Calculated properties

* Ag3PSe4 [Pmn2_1], Ru_P defect, substitution level 1/4: r²SCAN substitution energy 0.9 eV
* MoO2Cl2, N_O defect (site 2 of 2) in a sheet, 12.5% N-doped: HLE16 ionization potential 9.4 eV
* AuO [I4_1/a]: GW (G0W0 from r2SCAN) calculated widest gap near the Fermi level 1.234 eV, calculated gap between filled and empty levels 1.234 eV
* L12 TiRh3, Ru_Ti defect, substitution level 1/8: optB86b-vdW (remark: doubtful: it includes the strain energy of another functional's geometry) substitution energy 2.5 eV
* IrRh2Al3(110) surface [P4/mmm], thickness t = 8.4 Å: HSE06 (remark: doubtful: it includes the strain energy of another functional's geometry) surface energy 2.2 J/m²
* PtOF2, Se substituting for F (2-fold site) in a sheet, 1 in 16: N12-SX calculated widest gap near the Fermi level 1.856 eV, calculated gap between filled and empty levels 1.856 eV, net spin moment of the cell 1 μB, largest spin moment on one atom 0.599 μB
* Rh4Bi3PS4 [R3]: MACE-MPA-0+D3(BJ) (machine-learned potential) bulk modulus 138 GPa
* ScNbO4(010) surface [C2/c], thickness t = 5.2 Å: HSE06 (remark: doubtful: the cells may differ in a second way, such as a distortion that only some of them made, so their differences needn't come from the stated change) calculated smallest direct gap 5.228 eV [observed: ScNbO4 (P2/c): optical gap = 4.8 eV (from a fit with excitons, not a Tauc plot, at room temperature, by diffuse reflectance, on a powder)]
* Na2PbMnBr6 [R3], V_Br^{×} defect (site 2 of 2), 30-site supercell: PBEsol+DMFT largest lasting moment of a d shell in the paramagnet 4.874 μB, largest instantaneous moment of a d shell 4.886 μB
* α-K2ZnBr4 [P2_1/m], Cu_Zn defect, 12.5% Cu-doped: PBEsol net spin moment of the cell 1 μB, largest spin moment on one atom 0.419 μB
* SrTeO4(010) surface [P2/c], thickness t = 18.1 Å: r2SCAN+rVV10 surface energy 0.6 J/m²
* V2MoMn, (110) slab, film thickness ~8 Å: r²SCAN work function 4.8 eV